Simulation summary

compound  space group  case  method  remark  result  measured
Cs₂MgSn₃Se₈  P2₁2₁2₁  -  vdW-DF-cx  -  energy of formation -0.74 eV per atom  -
α-KYbW₂O₈  -  -  r2SCAN+rVV10  -  spin moment of Yb 0.96 μB  -
CsSmGeSe₄  P2₁2₁2₁  on the r2SCAN+rVV10 structure  r2SCANh  4f levels left out  calculated least direct gap 2.68 eV  band gap 2.2 eV
rutile GeO2  P42/mnm  -  PBE+D3  -  energy of formation -1.69 eV per atom  formation enthalpy -580.1 kJ/mol, or -2.004 eV/atom (298.15 K)
1T-ZrS₂  -  -  HSE  -  calculated band gap 1.97 eV  band gap 1.68 eV (C6, indirect)
BaTi5O11  P21/c  -  r2SCAN0  -  lattice constant a 7.495 Å; lattice constant b 13.997 Å; lattice constant c 9.887 Å; cell angle β 130.26 degrees  -
Cr3B4  Immm  -  r2SCAN+rVV10  -  energy of formation -0.40 eV per atom  formation enthalpy -281.2 kJ/mol, or -0.4163 eV/atom (orthorhombic, 298 K)
Na₂Ti₃O₇  P2₁/m  -  rVV10  -  lattice constant a 8.619 Å; lattice constant b 3.816 Å; lattice constant c 9.241 Å; cell angle β 101.80 degrees  -
tetragonal AgInS₂  -  -  GGA-PBE  -  calculated band gap 0.34 eV  band gap 1.9 eV (chalcopyrite, direct, at unspecified low temperature, electroreflectance)
KSi2P3  C2/c  -  optB88-vdW  -  volume 22.7 Å³ per atom  volume 22.44 Å³/atom (296 K, diffraction)
B2 TiFe  -  -  BLYP  -  energy of formation -0.44 eV per atom  formation enthalpy -45 kJ/mol (at 298 K, by solution calorimetry)
CaSi₂B₂O₈  Pnma  -  RPBE  -  volume 11.2 Å³ per atom  volume 10.45 Å³/atom (298 K, diffraction)
OsGe₂  C2/m  -  HSEsol  -  lattice constant a 8.932 Å; lattice constant b 3.059 Å; lattice constant c 7.640 Å; cell angle β 119.22 degrees  -
C15 NbCo2  Fd-3m  -  PET-OMATPES (a learned potential that was trained on r2SCAN), at its own relaxed structure and not DFT's  -  energy of formation -0.06 eV per atom  formation enthalpy -13.7 kcal/mol (298 K)
ilmenite NiTiO₃  R-3  -  HSEsol  -  lattice constant a 4.981 Å; lattice constant c 13.615 Å  a = 5.039, c = 13.811 Å (ilmenite type)
PbBrF  P4/nmm  -  r2SCAN, corrected for spin-orbit coupling  -  energy of formation -1.74 eV per atom  -